DFT results

We ran rMS-RPBEl on Mo replacing Sb in rhombohedral KB2SbO6 (space group R-3) (1 out of 4) and found that its computed occupied-unoccupied gap is 0.722 eV.
We ran PBEsol on the (0001) surface of MgGa2 (space group P63/mmc) (3.4 Å film) and found that its vacuum work function is 4.20 eV.
We ran r²SCAN+D3(BJ) on a neutral Ga vacancy (site 1 of 2) in orthorhombic gallium aluminum nitride Ga2AlN3 (space group C222_1) (simulation box of 48 atoms) and found that its total spin magnetic moment of the cell is 3 Bohr magnetons and its highest spin magnetic moment among all atomic sites is 0.541 Bohr magnetons.
When Cl replacing N in chalcopyrite-type CuPN2 (1 out of 16) is calculated with r²SCAN+D3(BJ)+SOC (remark: doubtful: it includes the strain energy of another functional's geometry), the energy of substitution is 4.98 eV.
When Cd replacing Cu in orthorhombic yttrium copper tin sulfide YCuSnS3 (space group Ama2) (1 out of 6) is calculated with optB88-vdW (remark: doubtful: it includes the strain energy of another functional's geometry), the energy of substitution is 1.45 eV.
When monoclinic Ba3Pt7Ga2 intermetallic (space group C2/m) is calculated with SOGGA, the computed E_gap is 0.00 eV.
We ran HSE06 on Pb3Zn2S2Te3 (space group Cm) and found that its E_f is -0.47 eV per atom.
We ran EAM (force field) on orthorhombic Ta2Ti3WMo10 intermetallic (space group Pmmm) and found that its arithmetic mean of the Voigt and Reuss shear moduli is 100.4 GPa, its E_VRH is 262.3 GPa, its maximum zone-centre vibrational frequency of the computational cell is 301.1 cm-1, its ΔE_mix vs. P42/mmc TaW2Mo5 and P42/mmc TaTi2Mo5 is 6.537 meV/atom, its Poisson's ratio from the Hill-averaged bulk and shear moduli is 0.306 and its aggregate compressional wave velocity VP is 5.831 km/s.
When rhombohedral lead cadmium tin selenide Pb2CdSnSe4(11-20) (space group R3m) (6.3 Å slab) is calculated with HSE06, the computed E_gap is 0.65 eV.
We ran r2SCAN on Cr replacing Sn in rock-salt tin selenide (1 out of 16) and found that its a is 5.982 Å, its average distance from the dopant site to its 6 nearest neighbors is 2.822 Å and its volume change per atom is -1.986 %.
When a neutral He interstitial in RbAgSiF6 (space group P312) (27-atom cell, from the pure elements) is calculated with HSE06 (remark: doubtful: it includes the strain energy of another functional's geometry), the formation enthalpy is 0.07 eV.
When orthorhombic CaH2F4(010) (space group Fddd) (7.5 Å slab) is calculated with LDA, the electron affinity is 1.89 eV.
When monoclinic Sr2InSbO6 (space group P2_1/c) is calculated with PBE0, the computed maximum gap around the Fermi energy is 4.286 eV and the computed occupied-unoccupied gap is 4.286 eV. When it is measured, the optical gap is 4.0 eV (roughly, leaving aside a weak absorption at lower energies, at room temperature, by diffuse reflectance, on a powder).
We ran r2SCAN on rhombohedral In2Al2BAs5(11-20) (space group R3m) (4.0 Å slab) and found that its surface energy γ is 0.39 J/m^2.
We ran PBEsol on orthorhombic CrPd5Au6 intermetallic (space group Immm) (remark: not the ground state) and found that its V/N is 15.7 Å^3/atom.
When Ti substituting for Sc (next to 1 Co, 4 Rh, 6 Sc and 3 Zn) in Sc4Rh2CoZn (space group R-3m) (1 in 16) is calculated with r²SCAN+SOC, the electronic DOS in a window of about ±0.4 eV centered on the Fermi energy is 0.511 states/eV per atom.
We ran HSE06 on Cu replacing Bi in tetragonal bismuth oxytelluride (space group I4/mmm) (1 out of 10) and found that its electronic DOS in a window of about ±0.4 eV centered on the Fermi energy is 0.130 states/eV per atom, its spin polarization near the Fermi level is -0.83 %, its total spin magnetic moment of the cell is 1.028 Bohr magnetons and its highest spin magnetic moment among all atomic sites is 0.721 Bohr magnetons.
When neutral antisite In on the La sublattice (next to 3 Ge and 4 In) in orthorhombic lanthanum indium germanide La2InGe (space group Amm2) (simulation box of 28 atoms) is calculated with N12, the electronic DOS in a window of about ±0.4 eV centered on the Fermi energy is 0.947 states/eV per atom.
We ran r2SCAN on neutral interstitial Al in tetragonal Mg3Ag12Al intermetallic (space group P4/mmm) (simulation box of 32 atoms) and found that its largest displacement magnitude among host-lattice atoms is 0.864 Å.
When La3ScI4Br4 (space group Cm) is calculated with HSE06+D3(BJ), the electronic DOS in a window of about ±0.4 eV centered on the Fermi energy is 0.453 states/eV per atom and the ΔE_mix vs. P21/m ScIBr and P21/m LaIBr is 9.790 meV/atom.
When YLu3Sc4In2N10 (space group C2) is calculated with MACE-MPA-0 (machine-learned potential), the arithmetic mean of the Voigt and Reuss shear moduli is 133.1 GPa, the E_VRH is 321.4 GPa, the maximum zone-centre vibrational frequency of the computational cell is 603.6 cm-1, the ΔE_mix vs. C2 Y2Sc2InN5 and C2 Lu2Sc2InN5 is 1.261 meV/atom, the Poisson's ratio from the Hill-averaged bulk and shear moduli is 0.208 and the aggregate compressional wave velocity VP is 6.857 km/s.
When monoclinic mercury zinc sulfide HgZn2S3(110) (space group P2_1) (7.6 Å slab) is calculated with LDA, the electron affinity is 4.34 eV.
When tetragonal Nb4WMo5 intermetallic (space group P4/mmm) is calculated with LDA, the electronic DOS in a window of about ±0.2 eV centered on the Fermi energy is 0.597 states/eV per atom.
When the (001) surface of Hf4TaN4 (space group I4/m) (9.1 Å film) is calculated with SCAN+rVV10, the vacuum work function is 3.12 eV.